At the r²SCAN level, the Ta₂W₅(101̄7) surface (R3̄m) shows a work function of 4.82 eV.

At the r2SCAN+rVV10 level, the Hf₂CuGe₄(170) surface (Cmcm) shows a work function of 4.45 eV.

At the r²SCAN level, the ScPtAl(201) surface (Pnma) shows a work function of 3.79 eV.

According to r2SCAN+rVV10, the Ta₄W(121) surface (I4/m) has a work function of 4.93 eV.

At the r²SCAN level, the Sc₃Bi₂Te(110) surface (I4/mmm) shows a work function of 3.63 eV.

According to r²SCAN, the ScIn(100) surface (P4/mmm) has a work function of 4.05 eV.

According to r²SCAN, the YbHg₂(101̄2) surface (P6/mmm) has a work function of 3.30 eV.

According to r²SCAN, the Dy₂Hg₃(211̄) surface (P2₁/m) has a work function of 3.63 eV.

According to r2SCAN+rVV10, the Y₄Se₇(201) surface (P4̄2m) has a work function of 3.58 eV.

According to r²SCAN, the (121) surface of orthorhombic LaTiO3 (Pnma) has a work function of 2.86 eV.

According to PBEsol, the Ta₂Cr₂C₃(201) surface (C2/m) (without spin polarization) has a work function of 4.07 eV.

At the r²SCAN level, the ditantalum silicide(101) surface (Pnma) shows a work function of 4.28 eV.

According to PBEsol, the Sm₃NiSi₂(001) surface (Pnma) (without spin polarization) has a work function of 3.31 eV.

According to r²SCAN, the CaCu₄P₂(201̄) surface (P2₁/c) has a work function of 4.23 eV.

According to r²SCAN, the elemental tantalum(211) surface (Im3̄m) has a work function of 3.94 eV. In experiments on the (211) surface of Ta (Im-3m), the work function is 4.45 eV ((211) face).

At the r²SCAN level, the Lu₂BC₂(211) surface (I4/mmm) shows a work function of 2.80 eV.